{"compound": "monoclinic magnesium iron indium nitride Mg3FeInN4", "space_group": "Pc", "method": "r2SCAN", "computed direct band gap [eV]": 0.90}
{"compound": "MnFeSn4", "space_group": "P4/nbm", "method": "r²SCAN with spin-orbit coupling in second variation", "orbital magnetic moment of the most magnetic atom (r2SCAN) [μB]": 0.010}
{"compound": "tetragonal sodium fluoroborate (NaBF4)", "space_group": "P4/nmm", "method": "r²SCAN+rVV10", "mean atomic volume [Å³ per atom]": 13.2, "experiment": "NaBF4 (Cmcm): volume 12.11 Å³/atom (diffraction)"}
{"compound": "orthorhombic Ag2ZrGa intermetallic", "space_group": "Pmma", "method": "r2SCAN", "mass density [g/cm³]": 8.55, "formation energy with respect to competing phases [meV/atom]": 22, "atomization energy per atom [eV/atom]": 3.91, "total density of states (TDOS) at EF [per eV per atom]": 0.40}
{"compound": "Ba3Pb4Ge2", "space_group": "P-3m1", "system": "(01-13) surface", "method": "r2SCAN", "vacuum work function [eV]": 3.46}
{"compound": "CaBe5P4", "space_group": "R3m", "method": "r2SCAN", "modulus of rigidity [GPa]": 55, "modulus of elasticity [GPa]": 137}
{"compound": "SnS3", "space_group": "P21/m", "method": "r²SCAN+rVV10", "mass density [g/cm³]": 3.57, "formation energy with respect to competing phases [meV/atom]": 31, "atomization energy per atom [eV/atom]": 3.53}
{"compound": "orthorhombic aluminum molybdenum nitride AlMo4N5", "space_group": "Cmcm", "method": "r2SCAN", "mean atomic volume [Å³ per atom]": 9.8}
{"compound": "Cu5O4F", "space_group": "P1", "method": "r2SCAN", "ΔEf [eV/atom]": -0.86}
{"compound": "orthorhombic iron cobalt boride Fe3CoB3", "space_group": "Cmcm", "method": "r2SCAN", "mean atomic volume [Å³ per atom]": 8.6}
{"compound": "orthorhombic Fe3NS2", "space_group": "Cmc2_1", "method": "r2SCAN", "K0 [GPa]": 91}
{"compound": "monoclinic NbAsS5", "space_group": "C2", "method": "r²SCAN+rVV10", "computed band-gap energy [eV]": 1.29}